cubic manganese germanide Mn7Ge (space group Fm-3m) was studied in r²SCAN, where its net magnetic moment μ equals 3.33 μ_B/atom.

Within GGA-PBEsol, orthorhombic CaCd intermetallic (space group Pnma) (fixed CaZn cell) is found to have a bulk modulus B of 44 GPa.

Within r2SCAN+D4, a free-standing 2D crystal of copper chloride CuCl2 (uniaxial strain of -2.4% in the sheet plane, transverse to the shortest primitive vector) is found to have a maximum local spin moment of 0.553 Bohr magnetons.

Co2PdSiO4 (space group Fmm2) (+3% biaxial strain in the (001) plane) was studied in GGA-PBEsol, where its net magnetic moment μ equals 0.75 μ_B/atom.

CrAu5 (space group Cmmm) (-3.6% uniaxial strain along [010], other dimensions held) was studied in PBEsol+DMFT, where its max. long-lived d moment (PM state) equals 4.384 Bohr magnetons and its largest instantaneous d-shell moment m_inst equals 4.459 Bohr magnetons.

Experiment gives GeTe (Fm-3m) at ambient pressure a volume of 27.27 Å³/atom (diffraction). Within GGA-PBEsol, cubic GeTe (space group Fm-3m) (at 8 GPa) is found to have a V/N of 23.0 Å³ per atom.

rhombohedral lanthanum lutetium phosphide LaLuP2 (space group R-3m) was studied in r²SCAN, where its V/N equals 24.4 Å³ per atom.

Within PET-OMAD-S (machine-learned potential), Mg4La2PtLi (space group Amm2) is found to have a V/N of 23.9 Å³ per atom.

Within HSE, tetragonal Ti5Ru4Al intermetallic (space group P4/mmm) is found to have a minimum optical phonon frequency ω_min at the Γ point (imaginary modes negative) of 78.02 cm-1.

monoclinic H8Zn3P2O12 (space group P21/c) was studied in CHGNet 0.3.0 (machine-learned potential), where its minimum optical phonon frequency ω_min at the Γ point (imaginary modes negative) equals 54.14 cm-1.

Within GGA-PBEsol, orthorhombic Y8C2BiAs3 (space group Amm2) is found to have a V/N of 23.4 Å³ per atom.

orthorhombic gallium aluminum phosphide Ga2AlP3 (space group F222) was studied in PET-OMat-S (machine-learned potential), where its E_f equals -0.01 eV/atom.